Calculated properties

compound & symmetry & system & measured & method & remark & result \\
\hline
cadmium(II) telluride & - & -0.75% biaxial strain in the (001) plane & - & DFT-LDA & - & lowest zone-center optical phonon frequency (negative if imaginary) 152.0 cm^-1 \\
LiNd$_{2}$AgBi$_{4}$ & P-4m2 & - & - & PET-OMat-S (machine-learned potential) & - & V/N 27.9 Å³ per atom \\
GaAlNP & Pmm2 & - & - & SevenNet-0 (machine-learned potential) & - & K$_{0}$ 87 GPa \\
MgZnAl4O8 & Cm & +0.75% biaxial strain in the (001) plane & - & rigid-ion Morse (force field) & - & E(ε) − E(0) 0.649 meV atom⁻¹; average in-plane stress (σ$_{xx}$ + σ$_{yy}$)/2 (tensile > 0) 1.446 GPa \\
cubic CaVO3 & Pm-3m & - & - & DFT (PBE) & - & DOS near E$_{F}$ (about ±0.2 eV) 0.304 states/eV per atom \\
HfTiO4 & P-4m2 & at 12 GPa & HfTiO4 (orthorhombic, Pbcn): optical gap = 3.42 eV (nanostructure, nanocrystalline sputtered film, allowed indirect transition, optical transmission) & DFT (PBE) & - & calculated energy band gap 2.41 eV \\
CuGaW$_{2}$O$_{8}$ & P2 & +3% biaxial strain in the (001) plane, other dimensions held & - & DFT (PBEsol) & - & average in-plane stress (σ$_{xx}$ + σ$_{yy}$)/2 (tensile > 0) 8.960 GPa \\
TiSi$_{4}$C$_{5}$ & P3m1 & - & - & PET-OMat-S (machine-learned potential) & - & isotropic shear modulus μ (Hill approximation) 107.7 GPa; E$_{VRH}$ 272.1 GPa; C$_{11}$ 408.2 GPa; C$_{12}$ 100.7 GPa; C$_{13}$ 63.40 GPa; C$_{33}$ 451.1 GPa \\
alumotantite (aluminum orthotantalate) & - & +1% uniaxial strain along [010] & - & DFT (PBEsol) & - & distance from tantalum to the furthest atom in its first coordination sphere 2.084 Å; ⟨ε$_{⊥}$⟩ -0.290 % \\
AgAu$_{3}$O$_{2}$ & R-3m & -0.75% biaxial strain in the (0001) plane & - & revPBE & - & effective mass of electrons 0.92 m_e \\
ordered MoS$_{0.25}$Se$_{0.25}$Te$_{1.5}$ & Pm & -1.5% uniaxial strain along [010] & - & r2SCAN meta-GGA & - & effective mass of electrons 0.54 m_e \\
CaTiMoO$_{6}$ & P312 & +2% uniaxial strain along [0001], other dimensions held & - & r2SCAN meta-GGA & - & mean nearest-neighbour (NN) spacing 1.978 Å; shortest bond length from Mo to its first coordination sphere 1.918 Å; distance from molybdenum to the furthest atom in its first coordination sphere 1.918 Å \\
Al$_{2}$LuScO$_{6}$ & P-6m2 & - & - & DFT (PBEsol) & - & lowest zone-center optical phonon frequency (negative if imaginary) -221.8 cm^-1; mean clamped-ion dielectric constant 4.255; direction-averaged n(0) 2.063; optical anisotropy Δn (n$_{e}$ − n$_{o}$) -0.060 \\
In$_{2}$GeSiO$_{7}$ & Cm & +1.2% biaxial strain in the (010) plane & - & DFT (PBE) & - & lattice parameter a 6.802 Å; lattice constant b 8.746 Å; lattice constant c 4.947 Å; density ρ 5.114 g/cm^3; mean nearest-neighbour (NN) spacing 1.778 Å; shortest bond length from O to its first coordination sphere 1.627 Å \\
dibismuth tritelluride & - & ultrathin sheet & - & r2SCAN+D3(BJ) & - & electron affinity 4.24 eV \\
nickelous bromide & R-3m & +0.8% biaxial strain in the (0001) plane & - & PBE+D3(BJ) & without LO-TO splitting & ω$_{max}$(Γ) 201 cm^-1 \\
O6 Pb2 S1 Se1 & Pm & - & - & SCAN & - & V/N 14.9 Å³ per atom \\
TiV2NbO8 & Pm & +2% biaxial strain in the (010) plane, other dimensions held & - & DFT (PBE) & - & total magnetic moment per atom 0.25 μB/atom \\
rutile SnO2 & P42/mnm & +3.6% shear strain between [100] and [001] & unstrained SnO2 (rutile, P42/mnm): band gap = 3.6 eV (single crystal) & WC & - & calculated minimum direct band gap 0.863 eV \\
delta-TiH2 & Fm-3m & at 4.5 GPa & TiH2 (Fm-3m) at ambient pressure: band gap = 0 eV (metallic, no gap) & r2SCAN meta-GGA & - & calculated energy band gap 0.00 eV \\
WGeSi & Cmcm & - & - & DFT-LDA & - & distance from tungsten to the furthest atom in its first coordination sphere 2.708 Å \\
Mg4ZrN4 & P-43m & +1.5% biaxial strain in the (001) plane & - & DFT (PBE) & - & V/N 13.7 Å³ per atom \\
calcite-type nitrate of soda & - & -2% biaxial strain in the (0001) plane & NaNO3 (R-3c): highest zone-centre phonon = 1384 cm⁻¹ (powder, film, micro-Raman) & PBE+D3 & without LO-TO splitting & ω$_{max}$(Γ) 1350 cm^-1 \\
L11 PtCu & - & +1% biaxial strain in the (0001) plane & - & BLYP & - & V/N 15.1 Å³ per atom \\
GaAl5PAs5 & P3m1 & -1.5% biaxial strain in the (0001) plane & - & GFN1-xTB (tight binding) & - & V/N 17.0 Å³ per atom \\
CoAl2 & P-3m1 & spins alternating (10-10) planes & - & DFT-LDA & - & DOS near E$_{F}$ (about ±0.4 eV) 0.666 states/eV per atom; largest single-site spin moment (m$_{max}$) 0.000 μ_B; relative energy (reference: run with ferromagnetic initial moments) -0.53 meV per Co atom \\
SnMoS$_{4}$ & P3m1 & - & - & r2SCAN+rVV10 & - & DOS near E$_{F}$ (about ±0.2 eV) 0.230 states/eV per atom \\
ordered In$_{0.5}$Al$_{1.5}$O$_{3}$ & R-3 & - & - & DFT-LDA & - & heat of formation -2.85 eV atom⁻¹ \\
PbGe$_{2}$C & P3m1 & -3% biaxial strain in the (0001) plane & - & optB88-vdW & - & DOS near E$_{F}$ (about ±0.2 eV) 0.427 states/eV per atom; average electron speed at the Fermi level 5.836 10⁵ m/s \\
Sr3ReH7 & P63/mmc & +1.5% uniaxial strain along [0001] & - & DFT (PBEsol) & - & hole effective mass (harmonic mean over directions) 2.281 m_e; E(ε) − E(0) 0.736 meV atom⁻¹; stress along the uniaxial loading direction (positive for tension) 1.347 GPa \\
L12 Pt3Zn & Pm-3m & +3% uniaxial strain along [001], other dimensions held & - & DFT (PBE) & - & DOS near E$_{F}$ (about ±0.2 eV) 0.943 states/eV per atom; E(ε) − E(0) 11.18 meV atom⁻¹; stress along the uniaxial loading direction (positive for tension) 7.498 GPa \\
BaHg$_{2}$Si$_{2}$Se$_{7}$ & Pc & +3% biaxial strain in the (001) plane & - & DFT (PBE) & - & effective mass of electrons 0.35 m_e \\